formula  space group  theory  remark  average volume per atom [A^3/atom]  observed
Cu5Ni5PtW  Cm, #8  r2SCAN meta-GGA  -  11.7  -
AuNSr2  R3m, #160  r2SCAN meta-GGA  -  24.3  AuNSr2 (Cmcm): volume 23.61 Å³/atom (diffraction)
Co6BPb2  Fm-3m  r2SCAN meta-GGA  -  13.3  -
La2Ni4P3  I-4m2, #119  MACE-MPA-0 (machine-learned potential)  -  16.5  -
Sc3SeTeS  C2/c  r2SCAN meta-GGA  -  21.2  -
BaCaIrZn6  P3m1, #156  LDA+SOC  -  18.2  -
AsBiSe  Pnma, #62  r2SCAN meta-GGA  -  27.5  -
MgHgGe2As4  C2  r2SCAN meta-GGA  -  25.0  -
Pb5SSe2Te2  Imm2, #44  SevenNet-l3i5 (machine-learned potential)  -  31.6  -
Ag4AlGa  P321  r²SCAN+rVV10  -  16.3  -
H5La2  I41/amd, #141  PET-OMat-S (machine-learned potential)  -  12.6  -
AlGa3I4S4  Cm, #8  r²SCAN+D3(BJ)  -  29.5  -
C2MoSi  R3m, #160  DFT (PBEsol)  -  11.5  -
Ge6S2Se3Sn4Te5  Pm, #6  optB86b-vdW  -  26.7  -
N2Zr3  Immm, #71  PET-OMAD-S (machine-learned potential)  -  14.2  -
AlIn4P3Sb2  I-4m2, #119  PET-OMat-S (machine-learned potential)  -  29.0  -
La4Pd3PtSi4  C2  MACE-MPA-0 (machine-learned potential)  -  22.7  -
1T-PtS2  P-3m1  GFN1-xTB (tight binding)  -  16.1  volume 18.26 Å³/atom (diffraction)
Hg4MgSTe4  I-4m2, #119  HSE06 hybrid DFT  -  33.0  -
Nb5Se4  I4/m  DFT (PBEsol)  -  18.4  -
Ba3O2P2Se6  P-3m1, #164  MACE-MPA-0 (machine-learned potential)  -  28.6  -
BrTe2ThTl  P21/m, #11  HSE06 hybrid DFT  -  40.8  -
AlMoO4  Cmmm, #65  DFT (PBEsol)  -  9.8  -
Sc3Sb2S  P-3m1  DFT (PBEsol)  -  21.8  -
As6BrCa4ClO24Pb6  P-3, #147  DFT-LDA  -  14.7  -
K2SBrCl5  I4mm  DFT (PBEsol)  -  25.8  -
BeCdSn4Te8Zn2  P-1, #2  DFT (PBEsol)  -  26.6  -
Mo8TaW3  Immm, #71  EAM (force field)  -  15.9  -
ScGa11Ge6O30  P1  DFT (PBEsol)  doubtful: the cell isn't fully relaxed  11.2  -
rock-salt AsLa  -  r2SCAN meta-GGA  -  29.8  volume 28.72 Å³/atom (diffraction)
InOTi3  Cmcm, #63  DFT (PBEsol)  -  14.6  -
BiIrY  P-62m, #189  DFT (PBEsol)  -  21.9  -